Zn3Ag3Au3ZrHf2 (Imm2) was studied in r²SCAN, where its V/N equals 17.4 Å^3/atom. AlCdSiN3 (P21) was studied in SevenNet-0 (machine-learned potential) (remark: without LO-TO splitting), where its highest-frequency Γ mode without LO–TO splitting equals 851 cm^-1. Within TASK, VB2F8 (C2/m) is found to have a total magnetic moment per atom of 0.27 μB per atom. ZnBaTe2O7 (Ama2) (under 2.5 GPa) was studied in HSE, where its V/N equals 13.9 Å^3/atom. In the lab, ZnBaTe2O7 (Ama2) at ambient pressure shows a volume of 14.12 Å³/atom (296 K, diffraction). Within HISS, ordered Ba0.5Sr0.5NbO3 (Fm-3m) (remark: without LO-TO splitting) is found to have a highest-frequency Γ mode without LO–TO splitting of 732 cm^-1. Within SevenNet-l3i5 (machine-learned potential), ZnIr2Sr (R-3m) is found to have a Hill shear modulus of 25.16 GPa, a Young's modulus (Voigt–Reuss–Hill average) of 67.54 GPa, a stiffness matrix element C11 of 222.7 GPa, a stiffness matrix element C12 of 106.1 GPa, a stiffness matrix element C13 of -11.95 GPa and a stiffness matrix element C33 of 115.6 GPa. Within PET-OMat-S (machine-learned potential), CaNaP (F-43m) (remark: without LO-TO splitting) is found to have a highest-frequency Γ mode without LO–TO splitting of 224 cm^-1. ordered In0.25Ga0.75Te0.75S0.25 (P3m1) (ε_biax = +2% in the (0001) plane) was studied in PET-OMAD-S+D3(BJ) (machine-learned potential), where its V/N equals 27.9 Å^3/atom. ordered Cd0.8Hg0.2Se0.2Te0.8 (R3m) was studied in Stillinger-Weber (force field), where its Hill shear modulus equals 20.21 GPa, its Young's modulus (Voigt–Reuss–Hill average) equals 52.67 GPa, its stiffness matrix element C11 equals 73.79 GPa, its stiffness matrix element C12 equals 31.21 GPa, its stiffness matrix element C13 equals 28.60 GPa and its stiffness matrix element C33 equals 76.83 GPa. HfZrS4 (P2/m) was studied in rev-vdW-DF2, where its V/N equals 22.4 Å^3/atom. BiZnCsF6 (P312) was studied in r²SCAN, where its frequency of the lowest Γ-point optical mode (negative values denote imaginary frequencies) equals -57.48 cm^-1, its relative permittivity ε_r (electronic contribution, averaged over directions) equals 2.208, its zero-frequency electronic refractive index (directional average) equals 1.486 and its double refraction (n_e − n_o) equals -0.081. Within PET-OMAD-S (machine-learned potential), SrZrAg2Zn2 (P-3m1) is found to have a frequency of the lowest Γ-point optical mode (negative values denote imaginary frequencies) of 70.86 cm^-1.